DFT results

Q: What does PBEsol give for GaCdAsTe (R3m)?
A: The cell volume per atom is 27.9 Å³ per atom.

Q: What does LDA give for intermetallic VPtAl2 (P4/mmm)?
A: The cell volume per atom is 13.8 Å³ per atom.

Q: What does r²SCAN give for the lanthanum bismuth aluminum oxide LaBiAl2O6 (Imm2) (+3% uniaxial strain along [100])?
A: The cell volume per atom is 11.2 Å³ per atom.

Q: What does r²SCAN give for SrNiPtZn2 (Cmcm)?
A: The cell volume per atom is 18.5 Å³ per atom.

Q: What does HISS+SOC give for HfTiZn (P4/nmm)?
A: The cell volume per atom is 17.9 Å³ per atom.

Q: What does PET-OMat-S (machine-learned potential) give for intermetallic Ag3AuSn2 (P-3m1)?
A: The cell volume per atom is 20.6 Å³ per atom.

Q: What does MACE-MPA-0 (machine-learned potential) give for Al3B2P3Sb2 (R3m)?
A: The cell volume per atom is 19.9 Å³ per atom.

Q: What does LDA give for the hafnium ruthenium silicide HfRu2Si2 (I4/mmm)?
A: The cell volume per atom is 15.0 Å³ per atom.

Task: estimate the PBEsol result for the potassium thallium tantalum selenide K2TlTaSe4 (I-42m) (-2.4% biaxial strain in the (001) plane).
Answer: cell volume per atom 29.5 Å³ per atom

Q: What does LDA give for Mg2HgSn (Fm-3m)?
A: The cell volume per atom is 21.2 Å³ per atom.

Q: What does LAK give for Sc3HfSb2C2 (P3m1)?
A: The cell volume per atom is 18.3 Å³ per atom.

Q: What does r2SCAN+D3(BJ) give for In4Se3S2 (C2/m)?
A: The cell volume per atom is 24.3 Å³ per atom.

Q: What does r2SCAN+SOC give for the scandium hafnium nitride ScHfN (P-6m2)?
A: The cell volume per atom is 15.4 Å³ per atom.

Task: estimate the LDA result for HgCdSTe (Pmm2).
Answer: cell volume per atom 28.9 Å³ per atom

Q: What does PBEsol give for magnesium boronitride (Mg3BN3) (P4/mmm)?
A: The cell volume per atom is 10.7 Å³ per atom.
In experiments on Mg3BN3 (P63/mmc), the volume is 12.46 Å³/atom (diffraction).

Task: estimate the HSE06 result for intermetallic GdYBi (I4/mmm).
Answer: cell volume per atom 29.9 Å³ per atom